crystal & space group & case & functional & lattice parameter a [angstrom] & lattice parameter c [angstrom] & density [g cm⁻³] & average nearest-neighbour interatomic distance [angstrom] & shortest Pt nearest-neighbour distance [angstrom] & distance from platinum to the furthest atom in its first coordination sphere [angstrom] & observed \\
\hline
Pt2Al3 & P-3m1, trigonal & +0.5% axial strain in the [0001] direction & PBEsol & 4.197 & 5.213 & 9.835 & 2.522 & 2.509 & 2.973 & unstrained Pt2Al3 (Ni2Al3 type, P-3m1): a = 4.207, c = 5.173 Å (powder XRD with LaB6 standard); unstrained Pt2Al3 (phase not stated): density 9.862 g/cm³ (phase stable below 1794 K, X-ray) \\